Computed values

[r²SCAN] HfZrAsP (space group P63mc), Nb substituting for Zr, 1 in 8: lattice constant a = 3.731 Å, lattice constant c = 12.57 Å, mean distance from the doped site to its 6 nearest neighbours = 2.652 Å, change in volume per atom = -0.809 %
[r²SCAN] Pt2B (space group #194), In-for-Pt substitution, site fraction 1/16: lattice constant a = 2.979 Å, lattice constant c = 10.24 Å, mean distance from the doped site to its 3 nearest neighbours = 2.606 Å, change in volume per atom = 2.594 %
[GGA-PBEsol] La2Pd3ZnSn4 (space group C222), Sb substituting for Sn (site 1 of 3), 1 in 12: lattice constant a = 6.389 Å, lattice constant b = 6.393 Å, lattice constant c = 10.88 Å, mean distance from the doped site to its 4 nearest neighbours = 2.652 Å, change in volume per atom = 0.214 %
[r²SCAN] Au4Si (space group C2221): lattice constant a = 5.971 Å, lattice constant b = 7.818 Å, lattice constant c = 7.856 Å, density = 14.78 g/cm³, mean distance to the nearest neighbour = 2.480 Å, shortest distance between two atoms = 2.467 Å
[GGA-PBEsol] Ti2RhNiSb2 (space group R3m): lattice constant a = 4.211 Å, lattice constant c = 20.85 Å, density = 7.792 g/cm³, mean distance to the nearest neighbour = 2.554 Å, shortest distance between two atoms = 2.523 Å
[r²SCAN] Pb3TiO5 (space group #4): lattice constant a = 5.460 Å, lattice constant b = 10.56 Å, lattice constant c = 5.650 Å
[r²SCAN] Rh4CoAl5 (space group #123): lattice constant a = 2.959 Å, lattice constant c = 14.69 Å, density = 7.819 g/cm³, mean distance to the nearest neighbour = 2.541 Å, shortest distance between two atoms = 2.486 Å
[r²SCAN] zinc blende magnesium selenide, S-for-Se substitution, site fraction 1/27: lattice constant a = 5.936 Å, mean distance from the doped site to its 4 nearest neighbours = 2.483 Å, change in volume per atom = -0.541 %
[r²SCAN] Ca2MgIn6 (space group P-3m1): lattice constant a = 6.422 Å, lattice constant c = 6.659 Å, density = 5.540 g/cm³, mean distance to the nearest neighbour = 3.040 Å, shortest distance between two atoms = 2.917 Å
[r²SCAN] GaAlBSb3 (space group #44): lattice constant a = 4.105 Å, lattice constant b = 4.122 Å, lattice constant c = 17.92 Å, density = 5.179 g/cm³, mean distance to the nearest neighbour = 2.506 Å, mean distance from Ga to its 4 nearest neighbours = 2.606 Å
[r²SCAN] tetragonal scheelite bismuth vanadate (space group #88), Zn-for-Bi substitution, x_Zn = 25%: lattice constant a = 5.038 Å, lattice constant c = 11.43 Å, change in volume per atom = -4.804 %
[GGA-PBEsol] Co3Pd2Ni3 (space group P3m1): lattice constant a = 2.566 Å, lattice constant c = 16.36 Å
[r²SCAN] LaYAuSi3 (space group #69): lattice constant a = 8.211 Å, lattice constant b = 8.661 Å, lattice constant c = 14.30 Å
[r²SCAN] Sc3Au3Zn2Sn (space group #38) (remark: doubtful: the k-mesh, or the interpolation on it, may be too coarse): lattice constant a = 3.507 Å, lattice constant b = 12.78 Å, lattice constant c = 7.579 Å
[r²SCAN] Ca2Rh4NiB4 (space group #69), Cu-for-Rh substitution (site 1 of 2), site fraction 1/12: lattice constant a = 5.432 Å, lattice constant b = 9.460 Å, lattice constant c = 11.14 Å, mean distance from the doped site to its 4 nearest neighbours = 2.197 Å, change in volume per atom = -0.129 %
[GGA-PBEsol] MgZrPd2, (110) thin film, ~9 Å thick: lattice constant a = 4.578 Å, lattice constant b = 6.475 Å, mean distance to the nearest neighbour = 2.706 Å, height between the outermost atoms = 7.100 Å
[r²SCAN] YZn2Ga2 (space group #129): lattice constant a = 4.086 Å, lattice constant c = 10.72 Å
[r²SCAN] Sr2OBr2 (space group #72): lattice constant a = 7.160 Å, lattice constant b = 12.12 Å, lattice constant c = 6.342 Å
[r²SCAN] In3N2P (space group #36), Mg-for-In substitution (site 3 of 3), site fraction 1/12: lattice constant a = 3.628 Å, lattice constant b = 19.91 Å, lattice constant c = 6.082 Å, mean distance from the doped site to its 2 nearest neighbours = 2.078 Å, change in volume per atom = -1.296 %
[GGA-PBEsol] Al4Zr2C5 (space group #166), Au-for-Al substitution (site 1 of 2), site fraction 1/12: lattice constant a = 3.329 Å, lattice constant c = 41.70 Å, mean distance from the doped site to its 4 nearest neighbours = 2.200 Å, change in volume per atom = 1.983 %
[r²SCAN] CaY2Te3 (space group #164), Se-for-Te substitution (next to 3 Ca and 3 Y), site fraction 1/27: lattice constant a = 4.405 Å, lattice constant c = 10.72 Å, mean distance from the doped site to its 6 nearest neighbours = 3.017 Å, change in volume per atom = -0.736 %
[r²SCAN] In4Ga4SiP5Sb2 (space group #156), dopants on mutually distant sites: lattice constant a = 8.136 Å, lattice constant c = 13.97 Å, shortest distance between the two Si atoms = 5.588 Å
[r²SCAN] Zr3Fe (space group #63): lattice constant a = 3.248 Å, lattice constant b = 10.94 Å, lattice constant c = 8.982 Å, density = 6.861 g/cm³, mean distance to the nearest neighbour = 2.576 Å, shortest distance between two atoms = 2.564 Å [measured: a = 3.322, b = 10.973, c = 8.822 Å (polycrystal, powder XRD, on the paper's own axes)]
[r²SCAN] MgTi2Pt2CuZn2 (space group #115): lattice constant a = 4.353 Å, lattice constant c = 6.200 Å